First-principles data

CaZrCo2 (P4/mmm) | PBEsol+SOC | magnetic moment per atom 0.1 μB/atom
Bi$_{2}$ClInSeTe$_{3}$ (Cm, #8) | r2SCAN | calculated E$_{g}$ 1.0 eV
Zr3GeO8 (I-42m) | rigid-ion Morse (force field) | V/N 11 Å³ per atom; vs measured: volume = 10.91 Å³/atom (diffraction)
AgInSe$_{4}$Zn$_{2}$ (I$\bar{4}$2m, #121), -1.5% (001) biaxial strain | r2SCAN | V/N 25 Å³ per atom
Mg$_{2}$O$_{4}$Ti (P$\bar{3}$m1, #164) | r2SCAN | static relative permittivity 9; vs measured: Mg2O4Ti (phase not stated): static permittivity = 14 (ceramic, approximate value)
AlAs$_{4}$Ga$_{4}$N (R3m, #160) | HSE06 | E$_{f}$ -0.3 eV per atom
NaLiS (P42/mmc) | PBEsol | lowest zone-center optical phonon frequency (negative if imaginary) 111.6 1/cm | one-third of the trace of the high-frequency dielectric tensor 3.700 | static refractive index n(0) averaged over directions 1.923 | n$_{e}$ − n$_{o}$ 0.001
MgS$_{6}$V$_{2}$ (C2/m, #12), +3% (001) biaxial strain | r2SCAN | lowest zone-center optical phonon frequency (negative if imaginary) 78.62 1/cm